First-principles data

Q: What does LDA give for Hg4Te3S (space group P-43m)?
A: The compression modulus is 51 GPa.

Task: estimate the GGA-PBEsol result for argutite (GeO2) ((100) in-plane biaxial strain of +3%).
Answer: compression modulus 200 GPa
As measured, unstrained GeO2 (rutile, P42/mnm) has a bulk modulus of 258 GPa (K' fixed at 7).

Task: estimate the GGA-PBEsol result for VRuSi (space group F-43m).
Answer: compression modulus 198 GPa

Q: What does GGA-PBEsol give for β-cristobalite-like CO2?
A: The compression modulus is 148 GPa.
Measurements on CO2 (I-42d) find a bulk modulus of 114 GPa (V (partially collapsed β-cristobalite), EOS fit to data up to 120 GPa, XRD equation of state).

Q: What does PET-OMAD-S (machine-learned potential) give for zircon-type VLuO4?
A: The compression modulus is 111 GPa.
When it is measured, the bulk modulus is 147 GPa (powder, high-pressure X-ray diffraction in methanol-ethanol).

Q: What does GGA-PBEsol give for B1 ScS?
A: The compression modulus is 111 GPa.

Q: What does GGA-PBEsol give for AlNiRuTa (space group No. 99)?
A: The compression modulus is 211 GPa.

Task: estimate the PET-OMAD-S (machine-learned potential) result for Pt2Sc (space group No. 227).
Answer: compression modulus 187 GPa